With r2SCAN+D3(BJ), we obtain for BiCuSeCl2 (space group Cmcm) (biaxially strained by +1.6% in the (001) plane) an energy difference ΔE with respect to the unstrained lattice of 1.645 meV atom⁻¹ and an average of the two in-plane principal stresses (tension taken as positive) of 0.839 GPa.
When VB2 (P6/mmm) is measured, the formation enthalpy is -203.7 kJ/mol, or -0.7037 eV/atom (298 K, phase equilibria). With PET-MAD-S 1.6 (machine-learned potential), we obtain for hexagonal vanadium diboride a formation energy per atom of -0.8 eV/atom.
Calculations on BiAuSe2 (space group P3m1) with r2SCAN meta-GGA yield a DOS within ~0.2 eV of E_F of 0.238 states/eV per atom and a Fermi-surface average of v_F of 4.335 10⁵ m/s.
Calculations on Al2TaZr3C2 (space group P3m1) (uniaxial strain ∥ [0001]: +0.75%) with r2SCAN meta-GGA yield an avg. transverse strain ε_T of -0.198 %.
When C (Fd-3m) is measured, the smallest direct gap is 7.4 eV (diamond, 300 K). Calculations on carbon (space group Fd-3m) with optB88-vdW yield a calculated direct band gap of 5.660 eV.
With WC, we obtain for Bi3La (space group Pm-3m) (remark: doubtful) a Fermi-surface average of v_F of 8.124 10⁵ m/s.
With optB88-vdW, we obtain for VTa5C6 (space group C2/m) a DOS within ~0.4 eV of E_F of 0.392 states/eV per atom.
With SevenNet-l3i5 (machine-learned potential), we obtain for Y2ScAlO6 (space group R-3) a bulk modulus of 141 GPa.
With GGA-PBEsol, we obtain for GeSi3O8 (space group R3m) a calculated direct band gap of 4.909 eV.
With GW (G₀W₀@PBE), we obtain for AlScN2 (space group P3m1) a calculated direct band gap of 4.547 eV.
With GGA-PBEsol, we obtain for VSnS4 (space group Cmmm) a volume per atom of 20 Å3/atom.
With GGA-PBEsol, we obtain for copper gallium oxide (space group P3m1) a magnetic moment of 0.0 μ_B/atom.
Calculations on SnPb2S3 (space group P-3m1) with r2SCAN meta-GGA yield a volume per atom of 26 Å3/atom.
With HSE06@PBE, we obtain for a sheet of WSeS a calculated direct band gap of 2.178 eV.
With GGA-PBEsol, we obtain for a two-dimensional crystal of zirconium ditelluride (uniaxial strain ε_xx = -0.5%, x ∥ shortest lattice vector) a ⟨d_NN⟩ of 2.875 Å, a thickness t measured between outermost atomic centres of 3.637 Å, a d_min(Te–first shell) of 2.875 Å, a longest Te bond length in the first coordination shell of 2.878 Å and an in-plane lateral strain of 0.117 %.
Calculations on Ta2F (space group C2/m) with r2SCAN meta-GGA yield a mean distance between the fluorine site and the 12 closest atoms of 2.963 Å.